First-principles data

We ran GFN1-xTB (tight binding) on a neutral Ge vacancy in Si4Ge3C [P-43m] (32 atoms/cell) and found that its average DOS within approximately ±0.4 eV of the Fermi level is 0.301 states/eV per atom. When the (001) face of rutile-type zirconia (d_slab = 8.1 Å) is calculated with DFT-PBE, the E_surf is 1.84 J/m2. Measurements on ZrO2 (amorphous) find a mean surface energy of 0.5 J/m² (surface in air, drop solution calorimetry). When the (10-10) face of gallium scandium aluminum nitride Ga3Sc2AlN6 [P31m] (d_slab = 4.9 Å) is calculated with DFT-PBE, the CBM depth below vacuum is 2.71 eV. We ran LAK on a neutral Mg antisite on the Zn site (site 3 of 3) in magnesium zinc sulfide Mg2Zn3S5 [Cm] (30-atom supercell, elemental reference states) (remark: doubtful: it includes the strain energy of another functional's geometry) and found that its defect formation energy is -1.11 eV. When rutile hafnium oxide [P4_2/mnm] is calculated with DFT (r2SCAN) (remark: doubtful: it includes the strain energy of another functional's geometry), the heat of formation is -3.88 eV atom⁻¹. In the lab, HfO2 (phase not stated) shows a formation enthalpy of -273.6 kcal/mol, or -3.955 eV/atom (298.15 K, combustion calorimetry). We ran rev-vdW-DF2 on the (100) face of Ti2BC [P2_1/m] (d_slab = 13.1 Å) and found that its average DOS within approximately ±0.2 eV of the Fermi level is 0.297 states/eV per atom. When a substitutional Te impurity at the Se site in lead selenide (PbSe) [Cmcm] (on 1 of 12 sublattice sites) is calculated with DFT-PBEsol, the calculated largest gap near EF is 0.646 eV and the calculated gap between the highest occupied and lowest unoccupied levels is 0.646 eV. Experimentally, undoped PbSe (Fm-3m) has a band gap of 0.27 eV (approximate). When PbF4 [I4/mmm] is calculated with SCAN (remark: doubtful), the harmonic mean of the directional hole effective masses is 3.554 mₑ. We ran DFT (LDA) on HfSnGe4Si2O16 [Cm] (remark: doubtful: it includes the strain energy of another functional's geometry) and found that its mixing energy relative to SnGe2SiO8 and HfGe2SiO8 in the Pm structure is 5.564 meV per atom. We ran DFT (LDA) on the tantalum molybdenum selenide TaMoSe4 [Cm] and found that its average DOS within approximately ±0.2 eV of the Fermi level is 0.537 states/eV per atom. We ran SCAN on the (100) face of Co2CSe [Pmn2_1] (d_slab = 8.3 Å) (remark: doubtful) and found that its vacuum work function is 5.33 eV. We ran DFT (r2SCAN) on geikielite (MgTiO3) [R-3] and found that its calculated bandgap is 4.02 eV. Measurements on it find a band gap of 3.7 eV (geikielite). When the (001) face of tungsten digermanide (WGe2) [I4/mmm] (d_slab = 12.3 Å) is calculated with PW91 (remark: doubtful: it includes the strain energy of another functional's geometry), the E_surf is 1.38 J/m2. When the (110) face of chalcopyrite silver gallium selenide (d_slab = 8.6 Å) is calculated with DFT-PBE, the calculated bandgap is 1.30 eV. Measurements on bulk AgGaSe2 (I-42d) find a band gap of 1.77 eV (optical transmission edge). When a (100) surface slab of dimanganese arsenide (Mn2As) (thickness ≈ 7 Å) is calculated with DFT-PBE, the magnetization M is 1.72 μB per atom. We ran DFT (r2SCAN) on SrZn2P2 [C2/m] and found that its volume is 20.5 Å³ per atom.